## orthorhombic Ag (Cmcm)
GFN1-xTB (tight binding) results
total energy with respect to the face-centered cubic phase: 48.92 meV per atom

## trigonal Cd3HgZn2Se6 (P3m1)
Stillinger-Weber (force field) results
cell volume per atom: 26.0 Å³ per atom

## beta-Cu2HgI4 (I-42m)
PET-OMAD-S (machine-learned potential) results
formation energy: -0.35 eV per atom

## tetragonal SrHfZn2 (P4/mmm), +1% uniaxial deformation along [001]
SevenNet-0 (machine-learned potential) results
cell volume per atom: 23.3 Å³ per atom

## orthorhombic ZrTi3O8 (C222), +1.2% isotropic strain within the (100) plane
DFT (PBEsol) results
d_max from O to its first coordination shell: 2.120 Å
(100) out-of-plane strain: -1.379 %

## orthorhombic NbVO4 (Pmn21), +2.25% axial strain along [010] at fixed cross-section
r²SCAN+rVV10 results
electronic DOS in a window of about ±0.4 eV centered on the Fermi energy: 0.356 states/eV per atom
spin polarization near the Fermi level: 80.68 %
maximum local spin moment: 1.775 μB

## tetragonal Mg2SnSiAs4 (I-4), -2% isotropic strain within the (110) plane
HSE06 hybrid DFT results
calculated band gap: 1.91 eV

## famatinite (Cu3SbS4), +3% isotropic strain within the (100) plane
DFT-LDA results
cell volume per atom: 19.0 Å³ per atom
experiment: unstrained Cu3SbS4 (I-42m): volume = 19.55 Å³/atom (diffraction)

## 1T-HfS2 (P-3m1)
PET-MAD-S 1.6+D3(BJ) (machine-learned potential) results
wavenumber of the lowest-lying optical phonon at the Brillouin zone centre (negative if imaginary): 170.8 cm-1

## tetragonal TaTiAl2 (I4/mmm)
PET-OMat-S (machine-learned potential) results
remark: without LO-TO splitting
highest Γ-point phonon frequency: 306 cm-1

## tetragonal Mg3ZnS2Se2 (I4/mmm), +1.5% uniaxial deformation along [100]
HSE06@PBE results
calculated band gap: 1.02 eV

## orthorhombic HfTiGe2 (Amm2), +3% biaxial strain in (001), no Poisson relaxation
DFT (PBE) results
electronic DOS in a window of about ±0.2 eV centered on the Fermi energy: 0.533 states/eV per atom
total energy per atom referenced to zero strain: 29.21 meV per atom
average in-plane normal stress (+ tensile, − compressive): 8.253 GPa

## cubic CdV2O6 (Fm-3m), P = 10 GPa
MACE-MPA-0 (machine-learned potential) results
cell volume per atom: 11.3 Å³ per atom
experiment: CdV2O6 (C2/m) at ambient pressure: volume = 12.01 Å³/atom (diffraction)

## trigonal Se (P3121), +2% biaxial strain in (0001), no Poisson relaxation
GLLB-SC results
calculated minimum direct band gap: 1.137 eV
experiment: unstrained Se (P3221): smallest direct gap = 1.95 eV (at an unstated temperature)

## hexagonal K5AgSe3 (P-62m)
DFT (PBE) results
m_e*: 0.27 m_0

## Ag5CuSn2 (Pmm2)
DFT (PBE) results
formation energy: 0.02 eV per atom

## tetragonal AgAlO2 (P4/mmm)
r²SCAN+D3(BJ) results
density ρ: 5.787 g/cm³
average nearest-neighbor distance: 1.997 Å
unit-cell parameter a: 3.607 Å
lattice parameter c: 3.679 Å
Al-site bond length averaged over the 4 nearest neighbours: 1.804 Å

## orthorhombic NiVAs2 (Pmn21)
MACE-MPA-0 (machine-learned potential) results
remark: without LO-TO splitting
highest Γ-point phonon frequency: 243 cm-1

## ScGaAl2N4 (P-42m)
PET-OMAD-S (machine-learned potential) results
formation energy: -1.26 eV per atom

## trigonal Cd2ZnSe3 (P3m1), +1.5% biaxial strain in (11-20), no Poisson relaxation
DFT (PBEsol) results
average nearest-neighbor distance: 2.563 Å
minimum distance from Zn to its nearest neighbors: 2.469 Å
d_max from Zn to its first coordination shell: 2.555 Å

## monoclinic Ge8SSe7 (Cm)
rev-vdW-DF2 results
remark: doubtful
harmonic average of the effective mass of holes over crystal directions: 0.376 m_0

## tetragonal MnCoNi6 (P4/mmm)
vdW-DF-C09 results
remark: doubtful: it includes the strain energy of another functional's geometry
formation energy: -0.02 eV per atom

## orthorhombic Au2PbP2 (Cmcm), +1.5% biaxial strain in (010), no Poisson relaxation
DFT (PBE) results
electronic DOS in a window of about ±0.2 eV centered on the Fermi energy: 0.353 states/eV per atom
total energy per atom referenced to zero strain: 5.626 meV per atom
average in-plane normal stress (+ tensile, − compressive): 2.618 GPa

## rhombohedral TiWNi3Al3 (R3m), +1.2% shear deformation between [11-20] and [0001]
SevenNet-l3i5 (machine-learned potential) results
total energy per atom referenced to zero strain: 0.232 meV per atom
shear stress: 0.460 GPa

## hexagonal LuGaO3 (P63/mmc), -3.6% uniaxial deformation along [1-100]
DFT (PBEsol) results
total energy per atom referenced to zero strain: 9.131 meV per atom
uniaxial stress (tension positive): -6.698 GPa

## B2 RuSi
revPBE results
remark: doubtful
electronic DOS in a window of about ±0.2 eV centered on the Fermi energy: 0.142 states/eV per atom

## tetragonal SnPbSi2Ge4 (I-4), -2% isotropic strain within the (001) plane
DFT-LDA results
total energy per atom referenced to zero strain: 7.580 meV per atom
average in-plane normal stress (+ tensile, − compressive): -2.615 GPa

## FeSe (Cmme), at 4 GPa
DFT-LDA results
electronic DOS in a window of about ±0.4 eV centered on the Fermi energy: 0.708 states/eV per atom
maximum local spin moment: 1.115 μB

## monoclinic Pd3Ni (C2/c)
PET-OMat-S (machine-learned potential) results
cell volume per atom: 14.3 Å³ per atom

## orthorhombic TlAlPAs (Pmm2)
BLYP results
remark: without LO-TO splitting
highest Γ-point phonon frequency: 358 cm-1

## orthorhombic Mo2SSe3 (Pmn21), -0.8% isotropic strain within the (001) plane
GFN1-xTB (tight binding) results
remark: doubtful: it relaxed to a cell whose proportions differ from the given one's by over 8%
cell volume per atom: 19.3 Å³ per atom

## trigonal Zn2SSe (P3m1), +1.5% isotropic strain within the (0001) plane
PET-MAD-S 1.6 (machine-learned potential) results
total energy per atom referenced to zero strain: 3.936 meV per atom
average in-plane normal stress (+ tensile, − compressive): 1.949 GPa